BEEF-vdW run on Sc4FeCo (P4/mmm, tetragonal) finished: volume = 18.9 Å³ per atom
WC run on Co3Ru (P-6m2, hexagonal) finished: magnetization M = 1.00 μB per atom
PBEsol+DMFT run on Zr4MnPdP2 (Pm, monoclinic) finished: maximum PM-phase persistent d-shell moment = 1.934 Bohr magnetons, largest instantaneous d-electron local moment = 2.673 Bohr magnetons, mass enhancement factor = 2.263
AM05+SOC run on B2 nickel monoaluminide finished: C44 = 131.7 GPa, polycrystalline Poisson's ratio ν (Hill average) = 0.296, isotropic aggregate V_P = 6.809 km/s, aggregate shear-wave velocity V_S = 3.666 km/s, Debye characteristic temperature from elastic data = 536.4 K [measured: C44 112 GPa (B2, single crystal, 298 K), Poisson's ratio 0.313 (polycrystal, 295 K)]
HSE06+D3 run on Ga5Al3Se7S (P3m1), at 1.5 GPa finished: average electron effective mass = 0.53 m_e
rMS-RPBEl run on ZrPd2In (Fm-3m) finished: ΔH_f = -0.76 eV per atom
r2SCAN+rVV10 run on Mn2FeNi9 (P-3m1, trigonal) finished: ΔH_f = -0.20 eV per atom
SOGGA run on Hf2ZnAl (Pmmm, orthorhombic) finished: volume = 17.7 Å³ per atom
SevenNet-0 (machine-learned potential) run on LiBa2AgP2 (P-6m2, hexagonal) finished: volume = 26.2 Å³ per atom
DFT (r2SCAN) run on Tl3GaAlSb5 (Imm2, orthorhombic), +0.8% biaxial strain in the (010) plane finished: theoretical E_g = 0.00 eV
hybrid DFT (HSE06) run on KAuSe (P4/nmm, tetragonal) finished: theoretical min. direct gap = 0.470 eV, directional harmonic mean hole mass ⟨1/m_h*⟩⁻¹ = 0.328 m_e
r2SCAN+D3(BJ) run on rhenium(VI) fluoride (ReF6) (R-3, rhombohedral), at 1 GPa finished: unit-cell parameter a = 4.906 Å, lattice parameter c = 13.20 Å, ρ_calc = 5.434 g/cm3, average nearest-neighbor distance = 1.836 Å, minimum first-shell coordination distance d_min of Re = 1.836 Å, distance from Re to its farthest first-shell neighbor = 1.836 Å [measured: ReF6 (cubic, Im-3m) at ambient pressure: density 4.06 g/cm³ (solid, not liquid)]